Simulation summary

According to PBEsol, CsCl-type InPd has an average volume per atom of 17 Å³ per atom.
At the N12 level, SC16 gallium arsenide (Pa-3) (uniaxial strain ∥ [111]: -3%) shows an average volume per atom of 20 Å³ per atom. As measured, unstrained GaAs (F-43m) has a volume of 22.59 Å³/atom (diffraction).
At the SCAN+rVV10 level, rhombohedral perovskite potassium niobate (-3% equibiaxial strain in (11-20)) shows an average volume per atom of 12 Å³ per atom. When unstrained KNbO3 (P4mm) is measured, the volume is 12.98 Å³/atom (diffraction).
According to PBEsol, Zn7Cu (Fmmm) (-4.5% biaxial strain in the (010) plane) has an average volume per atom of 13 Å³ per atom.
According to r2SCAN, FeMnPdRh (I-4m2) (at 6 GPa) (remark: doubtful: it relaxed to a cell whose proportions differ from the given one's by over 8%) has an average volume per atom of 14 Å³ per atom.
According to PBEsol, Cl$_5$Rb$_2$SbSe (I4mm) has an average volume per atom of 29 Å³ per atom.
According to PBEsol, Co$_6$Ge$_3$Si (Cm) (uniaxial strain ∥ [001]: -3.6%) has an average volume per atom of 12 Å³ per atom.
At the PBEsol level, cesium hexafluorobromate (R-3m) (remark: doubtful) shows an average volume per atom of 19 Å³ per atom. In the lab, CsBrF6 (R-3) shows a volume of 17.48 Å³/atom (diffraction).
At the r²SCAN+D3(BJ) level, C$_{16}$H$_{22}$Br$_6$F$_2$N$_2$Sn (P-1) shows an average volume per atom of 12 Å³ per atom. Experiment gives it a volume of 12.91 Å³/atom (296 K, diffraction).
At the TM level, Al$_2$SSn (I-42d) shows an average volume per atom of 24 Å³ per atom.
At the HSE06 level, Ga$_3$MoZr$_4$ (I4/mcm) shows an average volume per atom of 19 Å³ per atom.
According to PBEsol, Co$_2$Ge$_2$Nb (P4/mbm) has an average volume per atom of 13 Å³ per atom.
At the r2SCAN level, AlRhZr (P-62m) shows an average volume per atom of 17 Å³ per atom.
At the PET-MAD-S 1.6 (machine-learned potential) level, Ag$_4$Ca$_2$In$_3$Mg (P-4m2) shows an average volume per atom of 24 Å³ per atom.
At the PBEsol level, F$_6$IrZn (R-3) shows an average volume per atom of 13 Å³ per atom.
According to PBEsol, FeNi$_6$Sn (P4/mmm) has an average volume per atom of 12 Å³ per atom.